First-principles data

Compound; Symmetry; Case; Theory; Remark; Result; lab value
NbS2; P-3m1; at 8 GPa; rVV10; doubtful: it includes the strain energy of another functional's geometry; H − H(2H, trigonal prismatic) 10.56 meV atom⁻¹; -
magnesium cadmium zinc sulfide MgCdZnS3; P3m1, No. 156; +1.2% isotropic strain within the (0001) plane; DFT-PBEsol; -; directionally averaged hole effective mass (harmonic mean) 0.478 m₀; -
Zr5Sn3Se; P63/mcm; +1.6% biaxial strain in the (0001) plane, other dimensions held; DFT-PBEsol; -; "average nearest-neighbor distance ⟨d_NN⟩ 2.862 Å; smallest first-neighbour distance of zirconium 2.719 Å; maximum distance from Zr to its first-shell neighbors 3.212 Å"; -
B1 lithium chloride; -; +2% uniaxial deformation along [111]; rSCAN; -; calculated E_g (direct) 6.976 eV; unstrained LiCl (NaCl structure, Fm-3m): band gap 9.4 eV
In2GaSb3; I-4m2; -; PET-MAD-S 1.6 (machine-learned potential); -; "C44 31.82 GPa; VRH Poisson's ratio 0.269; Vickers hardness (empirical model) 3.626 GPa; polycrystalline P-wave velocity 3.687 km s⁻¹; isotropic aggregate V_S 2.074 km s⁻¹; θ_D from the mean sound velocity 214.3 K"; -
indium gallium oxide In3GaO6; R3, No. 146; -1% isotropic strain within the (0001) plane; DFT-PBEsol; -; m_e* 0.17 m₀; -
PtZn3Se3Te; P4/mmm, No. 123; -; PET-OMat-S (machine-learned potential); -; "G_Hill 32.02 GPa; Young's modulus (Voigt–Reuss–Hill average) 84.09 GPa; C11 132.6 GPa; C12 47.40 GPa; C13 40.58 GPa; C33 152.7 GPa"; -
SrZrPt2Bi2; R3m; -; PET-MAD-S 1.6 (machine-learned potential); -; ΔE_f -0.9 eV atom⁻¹; -
indium gallium selenide InGaSe2; -; ultrathin sheet, isotropic in-plane strain of +1.5%; MACE-MPA-0 (machine-learned potential); -; "ΔE vs. the undeformed cell 3.630 meV atom⁻¹; average in-plane stress σ_2D (+ tensile, − compressive) 1.089 N/m"; -
silver aluminum gallium sulfide Ag2AlGaS4; I-4, No. 82; -; DFT-PBEsol; -; minimum optical phonon frequency ω_min at the Γ point (imaginary modes negative) 35.08 cm^-1; -
TaNbN2; P2/m; -; LAK; -; mean atomic volume 11 Å³ per atom; -
In8P2As3Sb3; P3m1; -; DFT (r2SCAN); doubtful: it includes the strain energy of another functional's geometry; ΔE_f -0.3 eV atom⁻¹; -
scandium aluminum nitride Sc3AlN4; P-43m, No. 215; +0.75% uniaxial deformation along [110]; DFT (r2SCAN); -; minimum optical phonon frequency ω_min at the Γ point (imaginary modes negative) 227.6 cm^-1; -
indium aluminum nitride InAlN2; R3m, No. 160; +0.8% uniaxial deformation along [0001]; DFT-PBEsol; -; calculated band gap 0.4 eV; Al0.5In0.5N (alloy, wurtzite, P63mc): optical gap 2.56 eV (film, sputtered on sapphire, degenerate n-type 10^20-10^21 cm-3, Burstein-Moss shifted)
Hf2V2Si3Ge; Pm, No. 6; +1.6% isotropic strain within the (001) plane; SevenNet-0 (machine-learned potential); -; mean atomic volume 16 Å³ per atom; -
ZnCd2WN4; Pc; -0.75% biaxial strain in the (001) plane; DFT (r2SCAN); -; mean atomic volume 14 Å³ per atom; -
indium sesquioxide (In2O3); Pbcn, No. 60; -; HSE06@PBE; -; calculated band gap 2.2 eV; In2O3 (cubic bixbyite, Ia-3): optical gap 3.75 eV
Nb; Im-3m; -; PW91; -; mean atomic volume 18 Å³ per atom; volume 18.07 Å³/atom (diffraction)
Ga2AlBAs4; Pm; +1.5% uniaxial strain along [100]; revPBE+D3(BJ); -; m_e* 0.19 m₀; -
magnesium sulphide (MgS); P6_3mc, No. 186; -; DFT (LDA); -; mean atomic volume 22 Å³ per atom; MgS (Fm-3m): volume 17.61 Å³/atom (diffraction)
CoFe intermetallic; R-3m, No. 166; -; PW91; -; mean atomic volume 11 Å³ per atom; CoFe (Pm-3m): volume 11.66 Å³/atom (diffraction)
lanthanum yttrium oxide La5YO9; P3m1, No. 156; -2.4% isotropic strain within the (0001) plane; PW91; -; calculated E_g (direct) 3.896 eV; -
MnS2; Pa-3; spins ferromagnetic; DFT-PBEsol; -; mean atomic volume 13 Å³ per atom; -
aluminium tantalate (AlTaO4); Cmmm, No. 65; -; DFT-PBEsol; without LO-TO splitting; top zone-centre optical mode 841 cm^-1; -
Na4ZnPAs; R3m, No. 160; -; MACE-MPA-0 (machine-learned potential); without LO-TO splitting; top zone-centre optical mode 380 cm^-1; -
InGaSbAs; P3m1, No. 156; -; PET-OMAD-S+D3(BJ) (machine-learned potential); -; mean atomic volume 27 Å³ per atom; -
MoCoSi; F-43m; -; DFT-PBE; -; net magnetization 0.2 μB/atom; -
Rb2SrSnIBr5; Pmmm, No. 47; -; PET-OMat-S+D3(BJ) (machine-learned potential); -; minimum optical phonon frequency ω_min at the Γ point (imaginary modes negative) -53.58 cm^-1; -
PtPdTeSe3; Pc, No. 7; +3% equibiaxial strain in (001), other strain components zero; rev-vdW-DF2; -; calculated band gap 0.0 eV; -
RuPtGeSi; P2_1, No. 4; -; WC; doubtful: it includes the strain energy of another functional's geometry; ΔE_f -0.4 eV atom⁻¹; -
BiSb3S3Te3; -; ultrathin sheet; DFT-PBE; -; m_e* 0.13 m₀; -
scandium gallium nitride ScGaN2; R-3m, No. 166; -; DFT-PBEsol; -; m_e* 0.50 m₀; -